r2SCAN meta-GGA run on KPdAlF6 in P312, no. 149 finished: V/N = 15.4 Å³/atom
r2SCAN+rVV10 run on Ac2MgNpS6 in P2_1/c, no. 14 finished: V/N = 24.9 Å³/atom
r2SCAN+U run on NaPu2F9 in Cc, no. 9 finished: V/N = 13.8 Å³/atom
r2SCAN+rVV10 run on C5H4CuO4 in P4_12_12, no. 92 finished: V/N = 9.2 Å³/atom
r2SCAN meta-GGA run on Co2TiGa in Fm-3m finished: V/N = 12.3 Å³/atom; vs observed: volume 12.47 Å³/atom (diffraction)
r2SCAN meta-GGA run on BaLa2FeN4 in Cmcm, no. 63 finished: V/N = 17.7 Å³/atom
r2SCAN+rVV10 run on C14H2F10N2 in P21/c finished: V/N = 11.3 Å³/atom
r2SCAN meta-GGA run on Sc2RhAl in P4/mmm finished: V/N = 17.9 Å³/atom
r2SCAN meta-GGA run on W2MoCr in P4/mmm, no. 123 finished: V/N = 14.8 Å³/atom
r2SCAN meta-GGA run on Ni2GeP in Pnma, no. 62 finished: V/N = 13.0 Å³/atom
r2SCAN+rVV10 run on C14H11ClN2O in P-1, no. 2 finished: V/N = 9.8 Å³/atom
r2SCAN meta-GGA run on Li2Lu3Ge3 in Cmcm, no. 63 finished: V/N = 19.6 Å³/atom; vs observed: volume 18.21 Å³/atom (diffraction)